Calculated properties

DFT-HSE06 gives triclinic Na3Fe(NH3)(CN)5·7H2O (P-1, no. 2) a calculated E_g^dir of 5.56 eV and a calculated E_g^SOC of 5.50 eV.
DFT-HSE06 gives orthorhombic Ba2MnSe3 (Pnma, no. 62) a calculated E_g^dir of 2.53 eV.
DFT-HSE06 predicts that zircon-type holmium orthoarsenate (remark: 4f levels left out) has a calculated E_g^dir of 6.07 eV.
DFT-HSE06 gives orthorhombic Mg3CdO4 (Cmmm, no. 65) a calculated E_g^dir of 4.24 eV and a calculated E_g^SOC of 4.00 eV.
DFT-HSE06 gives monoclinic C6H4KNO3 (P21/c, no. 14) a calculated E_g^dir of 2.69 eV and a calculated E_g^SOC of 2.63 eV.
DFT-HSE06 predicts that Rb4P2Se6·4H2O (Pnnm) has a calculated E_g^dir of 2.47 eV and a calculated E_g^SOC of 2.46 eV.
DFT-r2SCAN gives Li2GeMoN4 (I-4) a calculated E_g^dir of 2.03 eV.
DFT-HSE06 gives Cu2CoGeSe4 (I-4) a calculated E_g^dir of 1.46 eV.
DFT-HSE06 gives Ba2CrNbO6 (Fm-3m) a calculated E_g^dir of 3.72 eV.
DFT-r2SCAN gives K2AuH3 (C2/c) a calculated E_g^dir of 1.41 eV and a calculated E_g^SOC of 1.34 eV.
r²SCAN+U gives rhombohedral FrNiP3O9 (R32, no. 155) a calculated E_g^dir of 5.06 eV and a calculated E_g^SOC of 5.02 eV.
DFT-HSE06 gives Rb2HgTiS4 (Fddd) a calculated E_g^dir of 3.07 eV, a calculated E_g^SOC of 3.03 eV and a calculated lowest direct energy gap with spin–orbit effects of 3.07 eV.
DFT-HSE06 gives monoclinic KTlFeCl5 (C2/c, no. 15) a calculated E_g^dir of 2.75 eV and a calculated E_g^SOC of 2.72 eV.
DFT-HSE06 predicts that orthorhombic Cs2NaAlAs2 (Ibam, no. 72) has a calculated E_g^dir of 2.29 eV and a calculated E_g^SOC of 2.08 eV.
DFT-HSE06 gives monoclinic NaIrF6 (C2/m, no. 12) a calculated E_g^dir of 2.00 eV.
DFT-HSE06 gives orthorhombic strontium zinc oxysulfide (SrZnOS) (Cmc21, no. 36) a calculated E_g^dir of 3.80 eV and a calculated E_g^SOC of 3.79 eV.
DFT-HSE06 predicts that K2Ca4Si8O21 (P-1) has a calculated E_g^dir of 6.40 eV and a calculated E_g^SOC of 6.39 eV.
DFT-HSE06 predicts that monoclinic SnGeS3 (P21/c, no. 14) has a calculated E_g^dir of 2.34 eV, a calculated E_g^SOC of 2.16 eV and a calculated lowest direct energy gap with spin–orbit effects of 2.33 eV. Experiment gives SnGeS3 (P21/c) a band gap of 2.23 eV.
DFT-HSE06 gives SnGeF6 (C2/c) a calculated E_g^dir of 5.86 eV, a calculated E_g^SOC of 5.82 eV and a calculated lowest direct energy gap with spin–orbit effects of 5.82 eV.
DFT-HSE06 gives Rb2TlFeF6 (P21/c) a calculated E_g^dir of 4.03 eV and a calculated E_g^SOC of 4.00 eV.
DFT-HSE06 predicts that orthorhombic TlY2F7 (Cmmm, no. 65) has a calculated E_g^dir of 6.93 eV, a calculated E_g^SOC of 6.34 eV and a calculated lowest direct energy gap with spin–orbit effects of 6.65 eV.
DFT-HSE06 gives monoclinic CeAg2Sc2S6 (C2/m, no. 12) a calculated E_g^dir of 1.92 eV and a calculated E_g^SOC of 1.76 eV.
DFT-HSE06 predicts that tetragonal CaMgP (I4/mmm, no. 139) has a calculated E_g^dir of 0.54 eV, a calculated E_g^SOC of 0.06 eV and a calculated lowest direct energy gap with spin–orbit effects of 0.54 eV.
DFT-HSE06 predicts that monoclinic Ag2UV2Se6 (C2/m, no. 12) has a calculated E_g^dir of 0.92 eV.